DFT results

According to r²SCAN, rhombohedral Li$_{2}$La$_{6}$As$_{7}$ (space group R$\bar{3}$, rhombohedral) has a mean atomic volume of 27.9 A^3/atom.
According to r²SCAN+rVV10, monoclinic NbI$_{3}$ (space group C2/m, monoclinic) has a mean atomic volume of 36.4 A^3/atom.
According to r²SCAN+rVV10, Eu2Bi2Te2S3 (space group P-3m1) has a mean atomic volume of 29.1 A^3/atom.
According to r²SCAN+U, InVF3 (space group Pm-3m) has a mean atomic volume of 14.7 A^3/atom.
At the GGA-PBE level, orthorhombic LaCrOSe$_{2}$ (space group Pnma, orthorhombic) shows a mean atomic volume of 19.6 A^3/atom.
According to r²SCAN, hexagonal Pa$_{2}$Co$_{3}$Si (space group P6$_{3}$/mmc, hexagonal) has a mean atomic volume of 14.6 A^3/atom.
At the r²SCAN level, CuBeInS3 (space group Cc) shows a mean atomic volume of 18.6 A^3/atom.
According to r²SCAN+rVV10, orthorhombic Cs$_{2}$NiO$_{3}$ (space group Cmcm, orthorhombic) has a mean atomic volume of 18.4 A^3/atom.
In the lab, TiOCl (Pmmn) shows a volume of 17.06 Å³/atom (diffraction). At the r²SCAN+rVV10 level, TiOCl (space group Pmmn) shows a mean atomic volume of 16.9 A^3/atom.
Measurements on ZnF2 (P42/mnm) find a volume of 11.56 Å³/atom (diffraction). According to r²SCAN+U, rutile-type ZnF$_{2}$ (non-spin-polarized) has a mean atomic volume of 11.5 A^3/atom.
According to r²SCANh, triclinic LiLu$_{5}$Ti$_{2}$O$_{12}$ (space group P$\bar{1}$, triclinic) has a mean atomic volume of 11.4 A^3/atom.
In experiments on CsCu2Cl3 (Cmcm), the volume is 26.32 Å³/atom (diffraction). At the r²SCAN level, orthorhombic CsCu$_{2}$Cl$_{3}$ (space group Cmcm, orthorhombic) shows a mean atomic volume of 25.8 A^3/atom.
At the GGA-PBE level, rhombohedral Cs$_{2}$BaEuI$_{6}$ (space group R3, rhombohedral) shows a mean atomic volume of 65.1 A^3/atom.
At the HSE level, triclinic BaS$_{2}$O$_{7}$ (space group P$\bar{1}$, triclinic) shows a mean atomic volume of 17.1 A^3/atom.
As measured, CsAgCl2 (Cmcm) has a volume of 29.84 Å³/atom (diffraction). At the r²SCAN level, tetragonal CsAgCl$_{2}$ (space group P4/mbm, tetragonal) shows a mean atomic volume of 33.8 A^3/atom.
According to r²SCAN, ullmannite-type BiIrSe has a mean atomic volume of 21.3 A^3/atom.
At the r²SCAN level, hexagonal Zr$_{3}$Ni$_{3}$Zn$_{3}$H$_{2}$ (space group P$\bar{6}$2m, hexagonal) shows a mean atomic volume of 13.0 A^3/atom.
At the GGA-PBE level, monoclinic AlCrF$_{5}$ (space group C2/c, monoclinic) shows a mean atomic volume of 12.9 A^3/atom.
At the r²SCAN+U level, triclinic K$_{6}$Mn$_{7}$Sb$_{3}$O$_{18}$ (space group P$\bar{1}$, triclinic) shows a mean atomic volume of 14.2 A^3/atom.
In experiments on Li2B4O7 (I41cd), the volume is 8.85 Å³/atom (diffraction). At the HSE level, tetragonal Li$_{2}$B$_{4}$O$_{7}$ (space group I4$_{1}$cd, tetragonal) shows a mean atomic volume of 9.3 A^3/atom.
According to r²SCAN, orthorhombic WCrPt$_{2}$ (space group Pmm2, orthorhombic) has a mean atomic volume of 14.9 A^3/atom.
At the r²SCAN level, tetragonal Ta$_{2}$ReN$_{2}$ (space group I4/mmm, tetragonal) shows a mean atomic volume of 11.5 A^3/atom.
At the r²SCAN level, tetragonal TiTaCu (space group P4/nmm, tetragonal) shows a mean atomic volume of 15.5 A^3/atom.
Measurements on CaZn2Ge2 (I4/mmm) find a volume of 19.23 Å³/atom (diffraction). According to GGA-PBE, tetragonal CaZn$_{2}$Ge$_{2}$ (space group I4/mmm, tetragonal) has a mean atomic volume of 19.9 A^3/atom.
At the rev-vdW-DF2 level, trigonal Ti$_{3}$Cl$_{2}$ (space group P$\bar{3}$m1, trigonal) shows a mean atomic volume of 18.2 A^3/atom.
According to r²SCAN, tetragonal Pt$_{2}$NiGe (space group I4/mcm, tetragonal) has a mean atomic volume of 13.9 A^3/atom.
At the GGA-PBE level, orthorhombic NbFeP (space group Pnma, orthorhombic) shows a mean atomic volume of 12.8 A^3/atom.
According to r²SCANh, HfONH (space group Pnma) has a mean atomic volume of 9.3 A^3/atom.
According to r²SCAN, orthorhombic Li$_{2}$PuO$_{3}$ (space group Cmmm, orthorhombic) has a mean atomic volume of 12.4 A^3/atom.
At the GGA-PBE level, orthorhombic TaW$_{2}$BP$_{2}$ (space group Amm2, orthorhombic) shows a mean atomic volume of 13.5 A^3/atom.
According to r²SCAN, cubic Ba$_{2}$SnTe$_{4}$ (space group Fd$\bar{3}$m, cubic) has a mean atomic volume of 44.5 A^3/atom.
At the r²SCAN level, monoclinic NaNi$_{2}$O$_{4}$ (space group C2/m, monoclinic) (non-spin-polarized) shows a mean atomic volume of 10.8 A^3/atom.